{"compound": "NaZn2AlS4", "space_group": "I-4, #82", "method": "G0W0 with spin-orbit coupling", "computed VBM–CBM gap [eV]": 4.21}
{"compound": "KNaTaNbO6", "space_group": "R-3", "method": "hybrid DFT (HSE06)", "computed VBM–CBM gap [eV]": 5.81}
{"compound": "CsBaInTe3", "space_group": "Cmcm, #63", "method": "hybrid DFT (HSE06)", "computed VBM–CBM gap [eV]": 1.51}
{"compound": "ScPdGe", "space_group": "P-62m, #189", "method": "DFT-PBE", "computed VBM–CBM gap [eV]": 0.00, "experiment": "band gap 0 eV (a metal, no gap)"}
{"compound": "LiNbN2", "space_group": "P21/m", "method": "r2SCAN+rVV10", "computed VBM–CBM gap [eV]": 1.46}
{"compound": "SrGeN2", "space_group": "P2_12_12_1, #19", "method": "DFT (r2SCAN)", "computed VBM–CBM gap [eV]": 3.35}
{"compound": "ZrO2", "space_group": "C2/m, #12", "method": "hybrid DFT (HSE06)", "computed VBM–CBM gap [eV]": 6.04, "experiment": "ZrO2 (phase not stated): band gap 5.8 eV"}
{"compound": "CdI2-type CoBr2", "method": "r2SCAN+U+rVV10", "computed VBM–CBM gap [eV]": 2.66, "experiment": "CoBr2 (P-3m1): band gap 3.0 eV (film, 1 layer, scanning tunnelling spectroscopy)"}
{"compound": "antifluorite Na2Te", "method": "hybrid DFT (HSE06)", "computed VBM–CBM gap [eV]": 2.94}
{"compound": "Ca3SnS4", "space_group": "Pmn2_1, #31", "method": "hybrid DFT (HSE06)", "computed VBM–CBM gap [eV]": 1.43}
{"compound": "K2NaAs", "space_group": "F-43m, #216", "method": "hybrid DFT (HSE06)", "computed VBM–CBM gap [eV]": 1.23}
{"compound": "Bi2SnSe4", "space_group": "R-3m", "method": "HSE06 with spin-orbit coupling", "computed VBM–CBM gap [eV]": 0.00}
{"compound": "Lu2HgTiO6", "space_group": "R3, #146", "method": "DFT (r2SCAN)", "computed VBM–CBM gap [eV]": 2.45}
{"compound": "BaMg2Sb2", "space_group": "I4/mmm, #139", "method": "DD-r2SCANH with spin-orbit coupling", "computed VBM–CBM gap [eV]": 1.01}
{"compound": "CsAg2F5", "space_group": "C2/c, #15", "method": "r2SCAN+rVV10", "computed VBM–CBM gap [eV]": 0.64}
{"compound": "CsAgS", "space_group": "P2_13, #198", "method": "hybrid DFT (HSE06)", "computed VBM–CBM gap [eV]": 2.12}
{"compound": "PaOF3", "space_group": "P3, #143", "method": "hybrid DFT (HSE06)", "computed VBM–CBM gap [eV]": 5.00}
{"compound": "ScTa2C2", "space_group": "R-3m, #166", "method": "DFT (r2SCAN)", "computed VBM–CBM gap [eV]": 0.00}
{"compound": "Ac2S3", "space_group": "Pnma", "method": "r2SCAN+rVV10", "computed VBM–CBM gap [eV]": 1.62}
{"compound": "Na2InGaTe4", "space_group": "I-4, #82", "method": "DFT (r2SCAN)", "computed VBM–CBM gap [eV]": 1.88}
{"compound": "Na3PtAu2", "space_group": "Cmcm", "method": "DFT (r2SCAN)", "computed VBM–CBM gap [eV]": 0.00}
{"compound": "FeGaN2F6", "space_group": "Ima2, #46", "method": "r2SCAN+U", "computed VBM–CBM gap [eV]": 4.09}
{"compound": "LiSnF3", "space_group": "R3m", "method": "DFT (r2SCAN)", "computed VBM–CBM gap [eV]": 4.21}
{"compound": "Na2B2TeO7", "space_group": "C2/c", "method": "DFT (r2SCAN)", "computed VBM–CBM gap [eV]": 3.66}